According to MACE-MPA-0 (machine-learned potential), EuMg5 [P6/mmm] has a volume of 27.1 A^3/atom. In the lab, EuMg5 (P63/mmc) shows a volume of 28.07 Å³/atom (diffraction).
According to optB88-vdW, Fe6 Ga1 Ge1 [No. 187] has a near-Fermi-level density of states (DOS, window half-width ≈ 0.2 eV) of 0.584 states/eV per atom, a DOS spin polarization near EF of -26.09 % and a maximum site-projected spin moment of 2.256 μ_B.
According to WC, cubic CaSiO3 perovskite [Pm-3m] has a νH of 0.216, an isotropic aggregate VP of 10.30 km s⁻¹, a transverse sound velocity vt of the polycrystalline aggregate of 6.194 km s⁻¹ and a Debye temperature from elastic constants of 975.1 K. In the lab, CaSiO3 (wollastonite, P-1) shows a longitudinal speed of sound of 7.48 km/s, a transverse speed of sound of 4.26 km/s and a Debye temperature of 594 K (from elastic constants).
According to DFT (r2SCAN), silver oxide [No. 166] (+3.6% biaxial strain in the (0001) plane, other dimensions held) has a near-Fermi-level density of states (DOS, window half-width ≈ 0.2 eV) of 0.667 states/eV per atom, an E_strained − E_unstrained of 19.74 meV/atom and an average of the two in-plane principal stresses (tension taken as positive) of 5.872 GPa.
At the hybrid DFT (HSE06) level, CsBaHgBi [F-43m] shows a heat of formation of -0.62 eV atom⁻¹.
At the WC level, Hg2 Mn2 Se1 Te3 [No. 156] shows a net spin moment of 1.24 μB/atom.
According to MACE-MPA-0 (machine-learned potential), Ag3 Nb1 Se1 Te3 [No. 160] has a volume of 33.2 A^3/atom.
At the r2SCAN+rVV10 level, hafnium pentatelluride [No. 63] (on the lattice of CrTe5) shows a near-Fermi-level density of states (DOS, window half-width ≈ 0.4 eV) of 0.149 states/eV per atom, a Voigt–Reuss–Hill shear modulus of 17.68 GPa, a polycrystalline Young's modulus (Hill) of 45.54 GPa and a νH of 0.288.